Computed values

Task: estimate the r²SCAN+rVV10 result for tetragonal Mn4VS5 [I4/m, tetragonal].
Answer: formation enthalpy -1.1 eV/atom

Q: What does r²SCAN+rVV10 give for rhombohedral CuSbS3 [R-3, rhombohedral]?
A: The minimum swap energy ΔE_swap over pairs of unlike atoms is 1.72 eV.

Q: What does r2SCAN give for orthorhombic Ca3InP3 [Pnma, orthorhombic]?
A: The calculated minimum direct energy gap is 1.31 eV.

Task: estimate the r2SCAN result for orthorhombic Na4AgAsSe [Imma, orthorhombic].
Answer: bulk modulus 30 GPa

Q: What does r²SCAN+rVV10 give for tetragonal Tl2Ga2SiSe6 [I4/mcm, tetragonal]?
A: The bulk modulus is 27 GPa.

Task: estimate the r2SCAN result for cubic MgGa5O8 [F-43m, cubic].
Answer: elastic shear modulus 69 GPa and Young's modulus 183 GPa

Q: What does r2SCAN give for tetragonal FeNi3 [P4/mmm, tetragonal]?
A: The cell volume per atom is 11 A^3/atom.
In experiments on FeNi3 (Pm-3m), the volume is 11.14 Å³/atom (diffraction).

Task: estimate the HSE06 result for tetragonal PbCd2Te4 [I-42m, tetragonal].
Answer: calculated band gap E_g 0.0 eV

Q: What does r2SCAN give for a (110)-oriented surface of tetragonal NaPd4 [I4/m, tetragonal]?
A: The E_surf is 1.1 J m⁻².

Q: What does r²SCAN+U give for orthorhombic Al3VO6 [Pna21, orthorhombic]?
A: The bulk modulus is 210 GPa.

Task: estimate the HSE06+D3 result for BiMgAsBr2 [R3m].
Answer: calculated band gap E_g 1.8 eV

Task: estimate the r²SCAN+rVV10 result for triclinic BaIrO5 [P-1, triclinic].
Answer: formation enthalpy -1.3 eV/atom

Task: estimate the r2SCAN result for U2ZrO4Cl8 [P-1].
Answer: net magnetic moment μ 0.0 Bohr magnetons per atom

Task: estimate the r2SCAN result for tetragonal SrY11Zn2Se10 [P4/nmm, tetragonal].
Answer: surface energy for the energetically favored orientation and termination 0.48 J m⁻² and work function of the most stable termination of the lowest-energy surface 1.60 eV

Task: estimate the r2SCAN result for orthorhombic Ba2Sr2Ti2Nb4O13 [Fmm2, orthorhombic].
Answer: elastic shear modulus 78 GPa and Young's modulus 198 GPa

Task: estimate the r2SCAN result for monoclinic BaSr4Ni [C2/c, monoclinic].
Answer: bulk modulus 12 GPa

Task: estimate the r2SCAN result for the (201) surface of TaCoNi2 [Pmmn].
Answer: E_surf 2.7 J m⁻²

Q: What does r²SCAN+rVV10 give for Tl2Bi2SnO6 [P-3]?
A: The cell volume per atom is 19 A^3/atom.

Q: What does r2SCAN give for a (3-1-21)-oriented surface of rhombohedral Ho3Pt2 [R-3, rhombohedral]?
A: The vacuum work function is 3.3 eV.

Q: What does r²SCAN+rVV10 give for orthorhombic CuAlBr4 [Pna21, orthorhombic]?
A: The net magnetic moment μ is 0.0 Bohr magnetons per atom.

Q: What does HSE06 give for orthorhombic Ba8Zr3TiSe4S12 [Cmmm, orthorhombic]?
A: The calculated band gap including spin-orbit coupling is 0.98 eV.

Q: What does r2SCAN give for a neutral O vacancy in Li3ScHfO5 [Cm] (O-rich)?
A: The E_f is 7.1 eV.

Q: What does r²SCAN+rVV10 give for Si2Te2SeS [C2]?
A: The formation enthalpy is -0.3 eV/atom.

Q: What does r²SCAN, against HSE06's band edges give for a sulfur-site vacancy (VS) in cubic Mg4Al6O12S [I-43m, cubic]?
A: The donor ionization energy is 2.03 eV and the depth of the defect's deepest level from the nearer band edge is 2.75 eV.